According to DFT (LDA), RbFeMo₂O₈ (P3̄m1) has a largest local spin magnetic moment μ_spin of 0.885 μB. In experiments on RbFeMo2O8 (P-3), the ordered moment is 3.9 μB (for Fe, 2 K, neutron diffraction). According to DFT (r2SCAN), a neutral Ba-site vacancy (site 1 of 2) in Ba₃ZrHf₂O₉ (P4/mmm) (30-atom supercell) has a largest local spin magnetic moment μ_spin of 0.144 μB. According to DFT (r2SCAN), TiNbO₄ (I4̄m2) has a largest local spin magnetic moment μ_spin of 0.404 μB. According to hybrid DFT (HSE06), MnIrBr₆ (C2/c) has a largest local spin magnetic moment μ_spin of 4.120 μB. At the DFT-PBEsol level, V substituting for Sn in CdTi2SnO6 (R3) (1 in 4) (remark: doubtful) shows a largest local spin magnetic moment μ_spin of 2.235 μB. According to DFT (r2SCAN), Rb2ZnNiCl6 (P-3) has a largest local spin magnetic moment μ_spin of 1.577 μB. At the hybrid DFT (HSE06) level, Ba₂FeTaO₆ (P4/mmm) shows a largest local spin magnetic moment μ_spin of 4.237 μB. According to DFT-PBEsol, N substituting for O in Na3SbO3 (I-43m) (1 in 12) (remark: doubtful) has a largest local spin magnetic moment μ_spin of 0.387 μB.